Simulation summary

Crystal	Symmetry	System	Method	Remark	Result	lab value
tetragonal germanium oxide	-	-	GGA-PBEsol	-	mean distance to the closest neighbouring atom 1.885 Å; a 4.430 Å; lattice parameter c 2.886 Å; avg. NN distance at the Ge site (6 neighbors) 1.897 Å	a = 4.388, c = 2.859 Å (tetragonal, X-ray diffraction)
orthorhombic Ba1 O6 Pb1 Sn2	Amm2	-	GW (G₀W₀@PBE)	-	calculated bandgap energy 2.27 eV	-
tetragonal Cs1 Rb1	P4/mmm	+1% (100) biaxial strain	LDA	-	DOS within ~0.2 eV of EF 0.999 states/eV per atom; average vF 4.555 10⁵ m/s; energy difference ΔE with respect to the unstrained lattice 0.289 meV/atom; avg. in-plane stress (+ = tension) 0.056 GPa	-
orthorhombic Ga1 In2 Sb3	Imm2	-	PET-OMat-S (machine-learned potential)	-	B0 38 GPa	-
SC16 aluminum arsenide	-	-	GGA-PBEsol	-	VRH shear modulus G 42.04 GPa; isotropic Young's modulus in the Voigt–Reuss–Hill (VRH) scheme 105.5 GPa; elastic constant C11 124.6 GPa; elastic constant C12 45.28 GPa; elastic constant C44 43.70 GPa	AlAs (F-43m): shear modulus = 42.4 GPa, Young's modulus = 116 GPa
cubic BZO	-	initial space group: Pm-3m	GGA-PBEsol	-	cell volume per atom 14.6 A^3/atom	volume = 14.73 Å³/atom (diffraction)
orthorhombic silicon disulfide	-	-	PBE+D3	-	average electron effective mass 0.94 m_0	-
monoclinic Hf2 O8 Ti1 V1	C2/m	-2.4% biaxial strain parallel to (001), zero out-of-plane strain	GGA-PBE	-	maximum site-projected spin moment 0.917 μB	-
rock-salt lithium chloride	-	+3% (110) biaxial strain	GGA-PBEsol	-	crystallographic density Dx 2.078 g/cm^3; mean distance to the closest neighbouring atom 2.550 Å; shortest Cl–neighbor distance in the first coordination shell 2.550 Å; distance from Cl to its farthest first-shell neighbor 2.606 Å; relative change in the (110) interplanar spacing -1.479 %	unstrained LiCl (Fm-3m): density = 2.07 g/cm³ (theoretical density)
rhombohedral Mn1 S3 Sn1	R3m	-	vdW-DF-C09	-	DOS within ~0.2 eV of EF 0.444 states/eV per atom; degree of spin polarisation around EF -57.76 %; maximum site-projected spin moment 2.806 μB	-
phenacite-type germanium(IV) nitride	-	-	PET-OMat-S+D3(BJ) (machine-learned potential)	-	formation enthalpy -0.20 eV per atom	Ge3N4 (phase not stated): formation enthalpy = -15.7 kcal/mol, or -0.0973 eV/atom (298 K)
tetragonal Se1 Te1 Zn2	P-4m2	+1% [110] uniaxial strain	GGA-PBE	-	calculated minimum direct band gap 0.836 eV	unstrained ZnSe0.5Te0.5 (alloy, F-43m): band gap = 2.3 eV
monoclinic YNbO₄ (yttrium niobate)	P2/c	-1% (010) biaxial strain	HSE06@PBE	-	calculated minimum direct band gap 5.765 eV	unstrained YNbO4 (monoclinic fergusonite, C2/c): band gap = 4.55 eV (powder, UV-vis diffuse reflectance)
cubic As4 Mg3 Ni3	P-43m	-	PET-OMat-S (machine-learned potential)	-	formation enthalpy -0.27 eV per atom	-
rutile titania	-	+1% (001) biaxial strain	Buckingham (force field)	without LO-TO splitting	maximum zone-center phonon frequency (no LO-TO splitting) 841 1/cm	unstrained TiO2 (rutile, P42/mnm): highest zone-centre phonon = 826 cm⁻¹ (single crystal, B2g mode)
orthorhombic Co1 Fe2 Ni2 Pt3	Pmm2	-	GGA-PBEsol	doubtful	formation enthalpy -0.15 eV per atom	-
IrCoAl2	P21	-	PET-OMat-S (machine-learned potential)	-	cell volume per atom 13.3 A^3/atom	-
monoclinic Nb1 O8 Ta2 W1	C2/m	-2.4% (001) biaxial strain	GGA-PBE	-	cell volume per atom 11.5 A^3/atom	-
tetragonal S5 Sn4 Zn1	I4/mmm	-	GGA-PBEsol	-	crystallographic density Dx 5.050 g/cm^3; mean distance to the closest neighbouring atom 2.527 Å; a 4.025 Å; lattice parameter c 28.43 Å; avg. NN distance at the S site (6 neighbors) 2.850 Å	-
trigonal Al1 In1 Sb2	P3m1	-1% [11-20] uniaxial strain	PBEsol+D3(BJ)	-	calculated minimum direct band gap 0.284 eV	-
tetragonal Hf1 O8 Ti2 Zr1	I-4	same cell size and shape as HfZrGe₂O₈	GGA-PBE	without LO-TO splitting	maximum zone-center phonon frequency (no LO-TO splitting) 778 1/cm	-
trigonal In2 S1 Se1	P-3m1	-	LDA	doubtful: it includes the strain energy of another functional's geometry	formation enthalpy -0.52 eV per atom	-
monoclinic O5 Sb1 Ta1	Pm	-	GGA-PBE	-	cell volume per atom 14.1 A^3/atom	-
orthorhombic Hf1 O4 V1	Pmc2₁	-	revTPSS	-	net spin moment 0.17 μ_B/atom	-
monoclinic Al7 Ni1	C2/m	-	r²SCAN	doubtful: the k-mesh, or the interpolation on it, may be too coarse	DOS within ~0.2 eV of EF 0.386 states/eV per atom	-
beta-zirconium nitride iodide	-	-	r²SCAN+rVV10	-	cell volume per atom 21.1 A^3/atom	-
double perovskite Ba₂CoWO₆	-	+0.75% (001) biaxial strain	GGA-PBE	-	DOS within ~0.2 eV of EF 0.460 states/eV per atom; degree of spin polarisation around EF -99.99 %; maximum site-projected spin moment 2.568 μB	Ba2CoWO6 (Fm-3m): ordered moment = 2 μB (for Co, at 2 K, by neutron diffraction, on a powder)
GaAs	P63/mmc	-	PBE+D3(BJ)	-	cell volume per atom 19.0 A^3/atom	GaAs (F-43m): volume = 22.59 Å³/atom (diffraction)
MoTe₂ (molybdenum ditelluride)	-	nanosheet, in-plane uniaxial ε = +0.8%, ⊥ shortest lattice translation	CHGNet 0.3.0+D3(BJ) (machine-learned potential)	without LO-TO splitting	maximum zone-center phonon frequency (no LO-TO splitting) 252 1/cm	-
monoclinic Cd6 S5 Se1	Cm	+3% (001) biaxial strain	GGA-PBE	-	calculated bandgap energy 0.91 eV	-
tetragonal As1 B3 P2	I-4m2	-	r²SCAN	-	hole effective mass mh* harmonically averaged over directions 0.251 m_0	-
monoclinic ZrTiO₄ (zirconium titanate)	P2₁/m	-	B3LYP	-	calculated bandgap energy 4.64 eV	ZrTiO4 (alloy, Pbcn): band gap = 3.65 eV (diffuse reflectance at room temperature)